Simulation summary

HSE06+D3 run on orthorhombic Bi1 F6 N1 O2 (space group Cmmm, no. 65) finished: lattice constant b = 7.329 Å, lattice constant c = 5.770 Å, density = 4.157 g/cm³, mean distance to the nearest neighbour = 1.732 Å, shortest distance from Bi to its first shell of neighbours = 1.985 Å, longest distance from Bi to its first shell of neighbours = 2.000 Å
DFT (PBEsol) run on TeO2 (space group C2) finished: lattice constant b = 4.736 Å, lattice constant c = 5.364 Å, density = 5.935 g/cm³, β of the conventional cell = 94.94 °; vs lab value: TeO2 (tetragonal, P41212): density = 5.99 g/cm³ (298 K, X-ray density)
DFT (PBEsol) run on Ga (space group Cmcm), at 12 GPa (remark: doubtful) finished: lattice constant b = 8.336 Å; vs lab value: Ga (Cmcm): a = 2.9, b = 8.13, c = 3.17 Å (257 K, diffraction, on the paper's own axes)
r²SCAN+D3(BJ) run on CH5NO2 (space group Pc) finished: lattice constant b = 4.657 Å, lattice constant c = 9.029 Å, density = 1.379 g/cm³, mean distance to the nearest neighbour = 1.100 Å, β of the conventional cell = 90.38 °, shortest distance from C to its first shell of neighbours = 1.107 Å; vs lab value: a = 3.775, b = 4.674, c = 9.095 Å (single crystal, 200 K, single-crystal X-ray diffraction, on the paper's own axes)
r²SCAN+D3(BJ) run on AuNO2F6 (space group P2/m), at 2 GPa finished: lattice constant b = 5.451 Å, density = 4.961 g/cm³, shortest distance from Au to its first shell of neighbours = 1.903 Å, longest distance from Au to its first shell of neighbours = 1.906 Å
HSE06 hybrid DFT run on monoclinic Al1 Cs1 Se3 (space group Cc, no. 9), +1.6% equibiaxial strain in (001) finished: lattice constant b = 13.56 Å, density = 3.677 g/cm³, mean distance to the nearest neighbour = 2.646 Å
HSE06+D3 run on orthorhombic F1 H1 O1 (space group P2_12_12_1, no. 19) finished: lattice constant b = 4.798 Å, density = 1.981 g/cm³, mean distance to the nearest neighbour = 1.134 Å, shortest distance from O to its first shell of neighbours = 0.992 Å, longest distance from O to its first shell of neighbours = 0.992 Å
r2SCAN meta-GGA run on orthorhombic Ag1 Cu1 O2 (space group Pmmm, no. 47) finished: lattice constant b = 3.345 Å, lattice constant c = 5.415 Å, density = 6.610 g/cm³, mean distance to the nearest neighbour = 1.964 Å
r2SCAN meta-GGA run on monoclinic Ba5 N2 S2 (space group C2/m, no. 12) (remark: doubtful: two programs disagree under PBEsol) finished: lattice constant b = 5.222 Å, lattice constant c = 8.403 Å
r2SCAN meta-GGA run on α-V2O5 (space group Pmmn) (remark: doubtful: two programs disagree under PBEsol) finished: lattice constant b = 11.52 Å, lattice constant c = 4.372 Å, shortest distance from V to its first shell of neighbours = 1.573 Å; vs lab value: b = 11.523 Å (12 K, X-ray powder diffraction, on the paper's own axes)
r2SCAN meta-GGA run on orthorhombic B5 N4 P1 (space group Imm2, no. 44) (remark: doubtful: two programs disagree under PBEsol) finished: lattice constant b = 13.60 Å, mean distance from the P site to its 4 nearest neighbours = 1.844 Å
r²SCAN+D3(BJ) run on AgNCO (space group Cmcm) finished: lattice constant b = 10.94 Å, lattice constant c = 5.831 Å, density = 4.242 g/cm³, mean distance to the nearest neighbour = 1.433 Å; vs lab value: a = 3.88, b = 10.752, c = 5.804 Å (crystal structure redetermination, on the paper's own axes), density = 4.107 g/cm³ (orthorhombic, single crystal, X-ray density, X-ray diffraction)